Computed values

compound, space group, system, theory, remark, result, expt.
In5Te6, C2/m, -, r²SCAN, -, cell length a 7.486 angstrom; unit-cell edge length b 12.94 angstrom; c 7.506 angstrom; calculated density 6.495 g cm⁻³; average nearest-neighbor distance 3.009 angstrom; conventional unit-cell parameter β 109.6 degrees, -
PtNi3Si2, P-6m2, pressurized to 3 GPa, r²SCAN, -, cell length a 3.985 angstrom; c 5.117 angstrom; calculated density 10.09 g cm⁻³; average nearest-neighbor distance 2.342 angstrom; smallest first-neighbour distance of platinum 2.301 angstrom; longest center-to-vertex distance in the Pt coordination polyhedron 2.666 angstrom, -
Mn3Si (trimanganese silicide), Fm-3m, under uniaxial strain of +0.5% in the [111] direction, PBEsol, doubtful, cell length a 5.571 angstrom; calculated density 7.412 g cm⁻³; average nearest-neighbor distance 2.409 angstrom; smallest first-neighbour distance of manganese 2.409 angstrom; longest center-to-vertex distance in the Mn coordination polyhedron 2.422 angstrom; mean transverse normal strain -0.116 %, "unstrained Mn3Si (Fm-3m): density 6.72 g/cm³; unstrained Mn3Si (cubic AlFe3-type, Fm-3m): a = 5.72 Å (powder, 300 K, X-ray diffraction)"
1T'-tantalum(IV) telluride, -, pressurized to 4.5 GPa, r2SCAN+D3(BJ), -, cell length a 14.22 angstrom; unit-cell edge length b 3.591 angstrom; c 9.104 angstrom; calculated density 9.917 g cm⁻³; average nearest-neighbor distance 2.714 angstrom; smallest first-neighbour distance of tantalum 2.646 angstrom, "TaTe2 (C2/m): a = 14.76, b = 3.63, c = 9.32 Å (X-ray diffraction at room temperature, on the paper's own axes); TaTe2 (C2/m) at ambient pressure: density 9.4 g/cm³"
Ag2Ta2Se5S, Cm, under uniaxial strain of +1% in the [010] direction, r²SCAN, -, cell length a 14.68 angstrom; unit-cell edge length b 3.551 angstrom; c 8.101 angstrom; calculated density 7.900 g cm⁻³; average nearest-neighbor distance 2.588 angstrom; smallest first-neighbour distance of sulfur 2.548 angstrom, -
MgZn5S3Te3, P3m1, -, r²SCAN, -, cell length a 4.094 angstrom; c 20.33 angstrom; calculated density 4.671 g cm⁻³; average nearest-neighbor distance 2.446 angstrom, -
Zr3O, P6322, (0001)-plane biaxial strain: -1%, r²SCAN, -, cell length a 5.595 angstrom; c 5.237 angstrom; calculated density 6.775 g cm⁻³; average nearest-neighbor distance 2.266 angstrom; smallest first-neighbour distance of oxygen 2.266 angstrom; longest center-to-vertex distance in the O coordination polyhedron 2.266 angstrom, "Zr3O (P6322): a = 5.617, c = 5.185 Å (powder, doped, neutron diffraction)"
Sc2PtCu2, I4/mmm, -, r²SCAN, "doubtful: the k-mesh, or the interpolation on it, may be too coarse", cell length a 3.321 angstrom; c 14.52 angstrom, -
RbKCo4Te4, C2/m, without spin polarization, PBEsol, -, cell length a 15.91 angstrom; unit-cell edge length b 3.840 angstrom; c 7.678 angstrom; calculated density 6.350 g cm⁻³; average nearest-neighbor distance 2.682 angstrom, -
NaCN (sodium cyanide), Cc, pressurized to 0.5 GPa, r²SCAN, -, cell length a 6.318 angstrom; unit-cell edge length b 3.795 angstrom; c 8.402 angstrom; calculated density 1.710 g cm⁻³; average nearest-neighbor distance 1.594 angstrom, "NaCN (cubic, Fm-3m) at ambient pressure: density 1.6 g/cm³"
C20H14N2O8, P-1, pressurized to 8 GPa, r2SCAN+D3(BJ), -, cell length a 3.242 angstrom; unit-cell edge length b 9.529 angstrom; c 11.39 angstrom; calculated density 2.053 g cm⁻³; average nearest-neighbor distance 1.137 angstrom; longest center-to-vertex distance in the O coordination polyhedron 1.246 angstrom, "C20H14N2O8 (P-1): a = 10.261, b = 12.294, c = 3.775 Å (single crystal, 296 K, single-crystal diffraction, on the paper's own axes)"
InAl4As4Sb, I-4m2, pressurized to 8 GPa, r²SCAN, -, cell length a 4.016 angstrom; c 28.35 angstrom; calculated density 4.679 g cm⁻³; average nearest-neighbor distance 2.429 angstrom; smallest first-neighbour distance of indium 2.543 angstrom; longest center-to-vertex distance in the In coordination polyhedron 2.543 angstrom, -
Pb5SnS5Se, Pm, under uniaxial strain of +1% in the [100] direction, HSE06, -, cell length a 7.432 angstrom; unit-cell edge length b 4.220 angstrom; c 10.34 angstrom; calculated density 7.136 g cm⁻³; average nearest-neighbor distance 2.843 angstrom; smallest first-neighbour distance of selenium 2.974 angstrom, -
C4Cl4S3, P-1, at 1 GPa, HSE06+D3, -, cell length a 7.522 angstrom; unit-cell edge length b 7.810 angstrom; c 8.574 angstrom; calculated density 2.127 g cm⁻³; average nearest-neighbor distance 1.643 angstrom; smallest first-neighbour distance of chlorine 1.679 angstrom, -
ZrSiC2, P3m1, (0001)-plane biaxial strain: -1.5%, r²SCAN, -, cell length a 3.305 angstrom; c 27.74 angstrom; calculated density 4.535 g cm⁻³; average nearest-neighbor distance 1.960 angstrom; smallest first-neighbour distance of silicon 1.850 angstrom; longest center-to-vertex distance in the Si coordination polyhedron 1.991 angstrom, -
HfTiZr2O2, P1, pressurized to 1.5 GPa, r²SCAN, -, cell length a 5.994 angstrom; unit-cell edge length b 5.996 angstrom; c 6.349 angstrom; calculated density 8.242 g cm⁻³; average nearest-neighbor distance 2.231 angstrom; smallest first-neighbour distance of zirconium 2.248 angstrom, -